DFT results

PrBi2O4Br in P4/mmm, no. 123, with the lattice vectors of PrBi2O4I; PBE+U; largest spin moment on one atom 1.907 μB
dysprosium nickel boride (DyNiB4) in I4/mmm, no. 139; GGA-PBE; volume 10.0 Å³ per atom
Pd3Ni3GeSi2 in P-6, no. 174; PBE+rVV10L (remark: doubtful: it includes the strain energy of another functional's geometry); formation energy -0.59 eV per atom
2H-WS2 in P63/mmc, -2.25% uniaxial strain along [11-20]; LDA (VWN); hole mass (harmonic mean over directions) 0.711 m_e [expt.: WS2 (single-layer 2H, P63/mmc): hole mass = 0.45 m_e (monolayer, doped, 85 K, ARPES)]
ordered Cd0.5Zn0.5Se0.5Te0.5 in R3m, no. 160, uniaxial strain ∥ [1-100]: +1.5%, transverse dimensions constant; Stillinger-Weber (force field) (remark: without LO-TO splitting); highest zone-center phonon frequency 294 cm⁻¹
ordered K0.5Li0.5BiO3 in R32, no. 155, with the lattice vectors of KLiNb2O6; GGA-PBEsol (remark: doubtful); hole mass (harmonic mean over directions) 2.541 m_e
galena (lead(II) sulfide) in Fm-3m, no. 225, rock-salt (B1) input geometry; GGA-PBEsol; volume 25.7 Å³ per atom [expt.: volume = 25.91 Å³/atom (150 K, diffraction)]
Ca2ZrGeO6 in Amm2; PBE0@PBE; calculated smallest direct gap 5.743 eV
InTe in P63/mmc; r²SCAN; density of states within about 0.2 eV of the Fermi level 0.326 states/eV per atom
ordered Cd1.5Mg0.5SnO4 in Pm, no. 6, (100)-plane biaxial strain: -2%; PW91; mean electron effective mass 0.18 electron masses
Ge2SbScTe5 in P3m1, no. 156, ε_[1-100] = +2%, uniaxial; rev-vdW-DF2; hole mass (harmonic mean over directions) 0.142 m_e; energy relative to the unstrained cell 1.962 meV/atom; uniaxial stress, positive in tension 0.996 GPa
Mg3AsBi in Cmme, no. 67, P = 4 GPa; GGA-PBE; lattice constant a 7.603 Å; lattice constant b 10.26 Å; lattice constant c 6.270 Å; density 4.847 g/cm³; mean distance to the nearest neighbour 2.635 Å; shortest distance from Bi to its first shell of neighbours 2.946 Å
YLuAl2O6 in P-3m1, at 20 GPa; GGA-PBEsol; lattice constant a 3.293 Å; lattice constant c 11.09 Å; density 6.595 g/cm³; mean distance to the nearest neighbour 1.872 Å; shortest distance from O to its first shell of neighbours 1.768 Å; longest distance from O to its first shell of neighbours 1.901 Å
Si5Ge2CSn2 in Imm2, no. 44, P = 1.5 GPa; GGA-PBEsol; longest distance from Ge to its first shell of neighbours 2.419 Å; change in volume -1.725 %
β-gallium(III) nitride; B3LYP; calculated smallest direct gap 3.454 eV [expt.: band gap = 3.23 eV (β, 300 K, direct)]
hafnium zirconium titanium selenide (HfZrTiSe6), 2D sheet; GGA-PBEsol; electron affinity 5.28 eV